Crystal, Symmetry, System, Theory, Formation energy [eV/atom], lab value
rhombohedral AlCoO2, R-3m, -, r2SCAN meta-GGA, -2.17, -
monoclinic UMg2N3, C2/m, -, r2SCAN meta-GGA, -1.31, -
triclinic In4Mg2SeS7, P-1, -, r²SCAN+rVV10, -1.03, -
Ba4Ti6HO13, I4/mmm, -, r2SCAN meta-GGA, -3.08, -
rhombohedral Mo6CTe8, R-3, -, r2SCAN meta-GGA, -0.25, -
Heusler LiNi2Ge, Fm-3m, no spin, r2SCAN meta-GGA, -0.33, -
ScInTe3, Pnma, -, r2SCAN meta-GGA, -0.95, -
monoclinic Ni18SiSb17, Cm, -, r2SCAN meta-GGA, -0.23, -
monoclinic Ti4BaKSi8O24, C2/m, -, r2SCAN meta-GGA, -3.02, -
zinc blende InP, F-43m, -, r²SCAN+rVV10, -0.35, "formation enthalpy = -75 kJ/mol (298 K, thermochemical tables)"
NiZnSi, F-43m, -, r2SCAN meta-GGA, -0.21, -
tetragonal Al3AgP2Te2, P-4m2, -, r²SCAN+rVV10, -0.51, -
rhombohedral Ta2C, R-3m, -, r2SCAN meta-GGA, -0.53, "Ta2C (P-3m1): formation enthalpy = -203 kJ/mol, or -0.7013 eV/atom (298 K)"
triclinic V4Sr7KO16TeI, P1, -, HSEsol, -2.79, -
rhombohedral YLiO2, R-3m, -, r2SCAN meta-GGA, -3.07, -
orthorhombic MoCu3AsSe3, Pma2, -, r2SCAN meta-GGA, -0.33, -
rhombohedral Sr2NBr, R-3m, -, r2SCAN meta-GGA, -1.52, -
monoclinic Ta4Cu3O12, C2/m, -, r²SCAN+U, -2.44, -
monoclinic BS, C2/m, -, rev-vdW-DF2, -0.46, -
monoclinic Y2O6S, C2/c, -, r2SCAN meta-GGA, -2.95, -
tetragonal AlPd2Te, P4/nmm, -, r2SCAN meta-GGA, -0.63, -
monoclinic GaInNa2Ge4N8, Pc, -, r²SCAN+rVV10, -0.36, -
cubic Ti15Sr16TeO48, Fm-3m, -, HSE06 hybrid DFT, -3.16, -
Cu2CdSiTe4, Pmn21, -, r2SCAN meta-GGA, -0.23, -